Simulation summary

compound  space group  case  theory  volume per atom [Å3/atom]  observed
RaSb₂O₆  No. 162  +3% biaxial strain in the (0001) plane  r²SCAN  16.9  -
hcp Co  P63/mmc  -1.6% uniaxial strain along [1-100]  PBEsol  10.2  unstrained Co (P63/mmc): volume = 11.07 Å³/atom (diffraction)
zinc metasilicate  No. 167  -  rigid-ion Morse (force field)  8.8  ZnSiO3 (C2/c): volume = 11.05 Å³/atom (diffraction)
Pt₆GeSi₂  No. 69  -  r²SCAN  15.9  -
FeCo3Au3  Cm  -  r²SCAN  14.2  -
TiWRu3Co2Ni  I212121  at 8 GPa  PBEsol  12.2  -
Pb₄Zn₂Se₅Te  No. 156  -  PBE0  33.8  -
Ni₃Li  No. 139  -  SevenNet-l3i5 (machine-learned potential)  10.8  -
Hg4SSe3  P3m1  -  PET-OMat-S (machine-learned potential)  29.9  -
CsSbN₂  No. 227  at 1 GPa  HSE06  21.6  -
LaTeO  Cmce  +1.5% biaxial strain in the (001) plane  r²SCAN  24.2  -
Sc₂CoAs  No. 38  -  MACE-MPA-0 (machine-learned potential)  17.5  -
Ca₃Ti₂O₇  No. 44  -  r²SCAN  12.1  -
TiRuNi₃In₃  No. 38  -  PBEsol  14.8  -
FeCo₂Ni₂Pt  No. 38  Amm2 order with 50% unlike pairs  PBEsol  11.4  -
Ca2Ni6SnC  R-3m  +1.2% biaxial strain in the (0001) plane  SevenNet-0 (machine-learned potential)  15.8  -